Calculated properties

When sulvanite-type Cu₃TaS₄ in P4̄3m, No. 215 is calculated with PET-OMAD-S (machine-learned potential), the Voigt–Reuss–Hill shear modulus is 24.51 GPa, the Young's modulus (Voigt–Reuss–Hill average) is 61.52 GPa, the elastic tensor component C11 is 93.21 GPa, the elastic tensor component C12 is 16.13 GPa, the elastic tensor component C44 is 17.96 GPa and the polycrystalline Poisson's ratio ν (Hill average) is 0.255.
When CdZn₂Se₃ in P6₃mc, No. 186 is calculated with PET-OMat-S (machine-learned potential), the Voigt–Reuss–Hill shear modulus is 21.61 GPa, the Young's modulus (Voigt–Reuss–Hill average) is 56.69 GPa, the elastic tensor component C11 is 77.42 GPa, the elastic tensor component C12 is 37.13 GPa, the elastic tensor component C13 is 31.20 GPa and the elastic tensor component C33 is 98.73 GPa.
We ran PET-OMat-S (machine-learned potential) on ZrAlPb2 in Pmma and found that its Voigt–Reuss–Hill shear modulus is 10.16 GPa, its Young's modulus (Voigt–Reuss–Hill average) is 28.68 GPa, its maximum zone-centre vibrational frequency of the computational cell is 194.5 1/cm, its polycrystalline Poisson's ratio ν (Hill average) is 0.411, its polycrystalline longitudinal elastic wave velocity vl is 2.747 km s⁻¹ and its vt (polycrystal) is 1.067 km s⁻¹.
We ran GGA-PBE on trigonal Te in P3₁21, No. 152 and found that its Voigt–Reuss–Hill shear modulus is 14.45 GPa, its Young's modulus (Voigt–Reuss–Hill average) is 35.06 GPa, its elastic tensor component C11 is 28.13 GPa, its elastic tensor component C12 is 6.71 GPa and its elastic tensor component C13 is 19.50 GPa. In experiments on it, the shear modulus is 16 GPa (trigonal), the Young's modulus is 41.3 GPa, the C11 is 33 GPa, the C12 is 9.1 GPa (single crystal) and the C13 is 25 GPa (trigonal, adiabatic).
We ran PET-OMat-S (machine-learned potential) on NbMo₂CrN₄ in P2/m, No. 10 and found that its Voigt–Reuss–Hill shear modulus is 191.3 GPa, its Young's modulus (Voigt–Reuss–Hill average) is 473.8 GPa, its polycrystalline Poisson's ratio ν (Hill average) is 0.239, its polycrystalline longitudinal elastic wave velocity vl is 8.229 km s⁻¹, its vt (polycrystal) is 4.822 km s⁻¹ and its Debye temperature (elastic) is 741.0 K.
We ran SevenNet-0 (machine-learned potential) on Cu₂Co₃Ni₃ in P4mm, No. 99 and found that its Voigt–Reuss–Hill shear modulus is 54.05 GPa, its Young's modulus (Voigt–Reuss–Hill average) is 146.0 GPa, its elastic tensor component C11 is 212.1 GPa, its elastic tensor component C12 is 144.8 GPa, its elastic tensor component C13 is 140.3 GPa and its elastic tensor component C33 is 196.6 GPa.
When HfSiC2 in R3m is calculated with PET-OMat-S (machine-learned potential) (remark: doubtful: the cell is unstable against strain in DFT), the Voigt–Reuss–Hill shear modulus is 53.65 GPa, the Young's modulus (Voigt–Reuss–Hill average) is 144.8 GPa, the elastic tensor component C11 is 274.3 GPa, the elastic tensor component C12 is 86.75 GPa, the elastic tensor component C13 is 94.87 GPa and the elastic tensor component C33 is 344.7 GPa.
We ran PET-OMAD-S (machine-learned potential) on Bi₂CdS₄ in I4̄2d, No. 122 and found that its Voigt–Reuss–Hill shear modulus is 19.88 GPa, its Young's modulus (Voigt–Reuss–Hill average) is 52.63 GPa, its elastic tensor component C11 is 89.36 GPa, its elastic tensor component C12 is 28.77 GPa, its elastic tensor component C13 is 37.32 GPa and its elastic tensor component C33 is 64.38 GPa.
When zinc-blende Si₀.₅Ge₀.₅ is calculated with GFN1-xTB (tight binding), the Voigt–Reuss–Hill shear modulus is 39.16 GPa, the Young's modulus (Voigt–Reuss–Hill average) is 100.3 GPa and the structural energy difference relative to the R3 form is 1.12 meV atom⁻¹.
We ran PET-OMat-S (machine-learned potential) on CrCoB₂ in Amm2, No. 38 and found that its Voigt–Reuss–Hill shear modulus is 157.7 GPa, its Young's modulus (Voigt–Reuss–Hill average) is 398.7 GPa, its polycrystalline Poisson's ratio ν (Hill average) is 0.264, its polycrystalline longitudinal elastic wave velocity vl is 8.544 km s⁻¹, its vt (polycrystal) is 4.837 km s⁻¹ and its Debye temperature (elastic) is 795.3 K.
When ScGaAl2O6 in R3 is calculated with MACE-MPA-0 (machine-learned potential), the Voigt–Reuss–Hill shear modulus is 98.55 GPa, the Young's modulus (Voigt–Reuss–Hill average) is 254.0 GPa, the elastic tensor component C11 is 364.6 GPa, the elastic tensor component C12 is 156.6 GPa, the elastic tensor component C13 is 112.6 GPa and the elastic tensor component C33 is 319.9 GPa.
We ran PET-MAD-S 1.6 (machine-learned potential) on Cd₃HgZn₂S₆ in P3m1, No. 156 and found that its Voigt–Reuss–Hill shear modulus is 18.33 GPa, its Young's modulus (Voigt–Reuss–Hill average) is 50.09 GPa, its elastic tensor component C11 is 83.81 GPa, its elastic tensor component C12 is 49.29 GPa, its elastic tensor component C13 is 46.71 GPa and its elastic tensor component C33 is 111.3 GPa.